DFT results

rhombohedral WNbC (R3m, #160) by SevenNet-l3i5 (machine-learned potential) → cell volume per atom 13.6 A^3/atom
tetragonal Pt2Si (diplatinum silicide) (I4/mmm, #139), +1.5% biaxial strain parallel to (001) by revPBE (remark: without LO-TO splitting) → highest phonon wavenumber at q = 0 (without LO–TO splitting) 304 cm^-1
zinc-blende cadmium sulfide by DFT (PBEsol) → K0 61 GPa; vs measured: CdS (greenockite, P63mc): bulk modulus = 62.7 GPa (single crystal, 298 K, adiabatic)
rhombohedral KNbO3 (R3m), -1.5% biaxial strain in the (0001) plane by LAK → theoretical band gap 3.11 eV
B2 cobalt aluminide (Pm-3m, #221) by EAM (force field) → cell volume per atom 13.1 A^3/atom
WV2Ru (Fm-3m), on the lattice of WMo2Ru by DFT (PBEsol) → average nearest-neighbor distance ⟨dNN⟩ 2.694 Å, mean V-site bond distance (CN = 8) 2.694 Å
tetragonal YLuV2O8 (I-4m2, #119) by DFT-LDA → Hill shear modulus 56.65 GPa, isotropic Young's modulus in the Voigt–Reuss–Hill (VRH) scheme 151.6 GPa, highest zone-center phonon frequency of the computed cell 908.8 cm^-1, mixing energy relative to LuVO4 and YVO4 in the I41/amd structure 1.337 meV/atom, Poisson's ratio (Voigt–Reuss–Hill average) 0.338, isotropic aggregate VP 6.484 km/s
hexagonal LuCdGe (P6_3mc, #186) by MACE-MPA-0 (machine-learned potential) (remark: doubtful: it relaxed to a cell whose proportions differ from the given one's by over 8%) → Hill shear modulus 27.31 GPa, isotropic Young's modulus in the Voigt–Reuss–Hill (VRH) scheme 71.47 GPa, stiffness matrix element C11 103.0 GPa, stiffness matrix element C12 54.80 GPa, stiffness matrix element C13 47.61 GPa, stiffness matrix element C33 69.40 GPa
cubic rubidium hexabromostannate by DFT (PBEsol) (remark: without LO-TO splitting) → highest phonon wavenumber at q = 0 (without LO–TO splitting) 211 cm^-1
cristobalite-type BAsO4 (I-4) by DFT (PBEsol) → cell volume per atom 11.6 A^3/atom; vs measured: volume = 11.26 Å³/atom (diffraction)
Hf3TiC4 (Pm-3m) by PET-OMAD-S (machine-learned potential) → cell volume per atom 11.7 A^3/atom
beta-lithium antimonide, uniaxially strained by +1.6% along [110] by PBE0@PBE → theoretical band gap 1.72 eV; vs measured: unstrained Li3Sb (β, Fm-3m): band gap = 1.25 eV
trigonal ZrNbC2 (P-3m1, #164) by MACE-MPA-0 (machine-learned potential) → stiffness matrix element C44 85.79 GPa, Poisson's ratio (Voigt–Reuss–Hill average) 0.314, isotropic aggregate VP 7.450 km/s, transverse sound velocity vt of the polycrystalline aggregate 3.877 km/s, θD from elastic constants 552.0 K
bct indium, uniaxially strained by -2.4% along [100] by PBE+D3 → cell volume per atom 26.4 A^3/atom; vs measured: unstrained In (I4/mmm): volume = 25.49 Å³/atom (diffraction)
bcc tantalum by r2SCAN meta-GGA → cell volume per atom 18.2 A^3/atom; vs measured: volume = 18.01 Å³/atom (diffraction)
fcc lead by DFT (PBEsol) → density of states within about 0.2 eV of the Fermi energy 0.489 states/eV per atom, mean magnitude of the group velocity on the Fermi surface 14.33 10⁵ m/s, Hill shear modulus 13.27 GPa, isotropic Young's modulus in the Voigt–Reuss–Hill (VRH) scheme 36.44 GPa, stiffness matrix element C11 57.30 GPa, stiffness matrix element C12 43.39 GPa; vs measured: shear modulus = 5.5 GPa (fcc), Young's modulus = 16 GPa (thin rod), C11 = 49.7 GPa (fcc, 298 K), C12 = 39.2 GPa (single crystal, 293 K, ultrasonic)
trigonal ordered In0.5Al0.5P (P3m1, #156) by GFN1-xTB (tight binding) → lowest optical-branch frequency at the BZ center (negative for an imaginary mode) 53.99 cm^-1
half-Heusler HfPtGe, uniaxially strained by +0.8% along [001] by PET-MAD-S 1.6+D3(BJ) (machine-learned potential) → cell volume per atom 18.9 A^3/atom
B1 magnesium oxide, applied [001]–[110] shear of +3.38% by rigid-ion Morse (force field) → E_strained − E_unstrained 3.572 meV/atom, shear stress 3.555 GPa
tetragonal TiNb2Ru3 (P4/mmm, #123) by MACE-MPA-0 (machine-learned potential) → Hill shear modulus 65.03 GPa, isotropic Young's modulus in the Voigt–Reuss–Hill (VRH) scheme 177.1 GPa, stiffness matrix element C11 340.4 GPa, stiffness matrix element C12 126.5 GPa, stiffness matrix element C13 165.8 GPa, stiffness matrix element C33 322.0 GPa
rock-salt silver chloride by DFT-LDA → theoretical band gap 0.64 eV; vs measured: band gap = 3.0 eV
trigonal RuRh (P-3m1, #164) by PET-MAD-S 1.6 (machine-learned potential) (remark: without LO-TO splitting) → highest phonon wavenumber at q = 0 (without LO–TO splitting) 246 cm^-1
tetragonal TiRuAl (I4mm, #107) by DFT (PBEsol) → theoretical band gap 0.00 eV
D022 TaNi3 by DFT (PBEsol) → cell volume per atom 11.9 A^3/atom; vs measured: volume = 12.26 Å³/atom (diffraction)
hexagonal TiWC2 (P-6m2, #187) by DFT (PBE) → theoretical band gap 0.00 eV
tetragonal lanthanum dicarbide, at a pressure of 12 GPa by DFT (PBEsol) → lowest optical-branch frequency at the BZ center (negative for an imaginary mode) 338.6 cm^-1
NaCl-type strontium telluride, at a pressure of 4 GPa by DFT (PBE) → theoretical lowest direct bandgap 2.202 eV; vs measured: SrTe (Fm-3m) at ambient pressure: smallest direct gap = 3.6 eV (optical spectroscopy)
cubic LiCu2Al (Fm-3m, #225) by DFT (PBEsol) → cell volume per atom 12.2 A^3/atom
chernovite-(Y) (yttrium arsenate) by DFT (PBEsol) → ρ 4.815 g/cm^3, average nearest-neighbor distance ⟨dNN⟩ 1.805 Å, lattice parameter a 7.064 Å, c lattice constant 6.298 Å, mean As–neighbor distance (4 nearest neighbors) 1.709 Å; vs measured: density = 4.87 g/cm³ (chernovite), a = 7.039, c = 6.272 Å (chernovite, single crystal)
cubic diamond (carbon), uniaxially strained by +1.6% along [001] by GW (G0W0 from PBE) → theoretical lowest direct bandgap 7.178 eV; vs measured: unstrained C (diamond, Fd-3m): smallest direct gap = 7.12 eV (onset of direct absorption, natural diamond, optical absorption)
hexagonal BN (boron nitride) (P-6m2, #187), -4.5% biaxial strain parallel to (0001) by GW (G0W0 from PBE) → theoretical band gap 6.30 eV; vs measured: unstrained BN (P-6m2): optical gap = 6.04 eV (deep-UV cryogenic micro-photoluminescence of the exciton)
rock-salt strontium sulfide, -0.75% biaxial strain parallel to (001) by r2SCAN meta-GGA → hole eff. mass (directional harmonic avg.) 0.555 m_e, E_strained − E_unstrained 1.486 meV/atom, mean in-plane normal stress in the tension-positive convention -1.059 GPa